First-principles data

Au2Ag3 (space group R-3m) by PBEsol -> volume 16.7 Å³/atom
VTiMoS6 (space group P3m1) by HSE06+D3(BJ) (remark: doubtful: the average over energy may be far from the value at the Fermi level itself, and can even change the other way) -> density of states within about 0.2 eV of the Fermi level 0.101 states/eV per atom
monoclinic lanthanum tungsten nitride LaWN3 (space group C2/m) by MS-PBEl -> computed smallest direct gap 0.467 eV; vs experiment: LaWN3 (R3c): smallest direct gap 2.2 eV (powder)
tetragonal titanium ruthenium nickel antimonide Ti2RuNiSb2 (space group I-42d) by r²SCAN -> volume 18.1 Å³/atom